tetragonal CaPbTi₂O₆ (P4mm), -2.4% uniaxial deformation along [110]
functional: LDA
elastic strain energy: 5.118 meV/atom
tension-positive uniaxial stress: -5.700 GPa

orthorhombic Ta₂Nb₃N₅ (Amm2)
functional: WC
computed electronic band gap: 0.0 eV

BaSrZr2O6 (P4/mmm), -3% biaxial strain in the (001) plane
functional: LDA
remark: doubtful
harmonic average of the effective mass of holes over crystal directions: 1.171 m₀

GeBiSbTe₄, two-dimensional crystal, ε_biax = -2% in plane
functional: PET-OMAD-S (machine-learned potential)
elastic strain energy: 4.617 meV/atom
mean in-plane stress (σxx + σyy)/2 (negative in compression): -1.676 N/m

cubic NiCu₂Al (F4̄3m), external pressure of 1.5 GPa
functional: PBE
density of states N(E) averaged over approximately EF ± 0.2 eV: 0.396 states/eV per atom
⟨vF⟩: 8.141 10⁵ m/s

hexagonal silicon dioxide (P6₅22), -0.75% uniaxial deformation along [0001]
functional: PBEsol
computed electronic band gap: 5.7 eV
experiment: unstrained SiO2 (phase not stated): band gap = 9.0 eV (indirect)

L21 MnFe₂Al
functional: PBE
computed electronic band gap: 0.0 eV

monoclinic thorium titanate (C2/c), +1% uniaxial deformation along [010]
functional: r²SCAN
elastic strain energy: 0.672 meV/atom
tension-positive uniaxial stress: 1.776 GPa

monoclinic Zn₃HgSe₄ (Pm)
functional: PBEsol
computed smallest direct gap: 0.414 eV

orthorhombic boron nitride (Fmm2)
functional: rev-vdW-DF2
a: 2.512 Å
lattice constant b: 6.558 Å
length of lattice vector c: 4.344 Å
mass per unit volume: 2.303 g/cc
mean nearest-neighbour distance: 1.449 Å
experiment: BN (phase not stated): density = 2.25 g/cm³ (ceramic, 0 to 5% porosity)

orthorhombic AsNbO₄ (Pnna)
functional: PBE
mass per unit volume: 4.604 g/cc
mean nearest-neighbour distance: 1.840 Å
a: 5.533 Å
lattice constant b: 11.87 Å
length of lattice vector c: 5.094 Å
average of the 4 shortest interatomic distances from the As site: 1.998 Å

monoclinic WMoS₄ (Pm), +1% equibiaxial strain in (001), other strain components zero
functional: LDA
computed smallest direct gap: 1.616 eV
experiment: unstrained WMoS4 (alloy, P63/mmc): smallest direct gap = 1.85 eV (photoluminescence)

orthorhombic SnGeO₄ (Cmmm), +1% isotropic strain within the (001) plane
functional: PBEsol
elastic strain energy: 2.056 meV/atom
average in-plane stress (tensile positive): 3.262 GPa

In7AlP7As (Pm), +0.5% biaxial strain in the (001) plane
functional: MACE-MPA-0 (machine-learned potential)
elastic strain energy: 0.555 meV/atom
average in-plane stress (tensile positive): 0.677 GPa

trigonal GaAlNP (P3m1), external pressure of 6 GPa
functional: PBEsol0
remark: doubtful: the run may have ended in a false, metastable or unconverged electronic or spin state
computed electronic band gap: 0.8 eV

ZrPtS₄, two-dimensional crystal, uniaxially strained in-plane by +1%, normal to a shortest lattice vector
functional: LDA
ionisation energy: 6.1 eV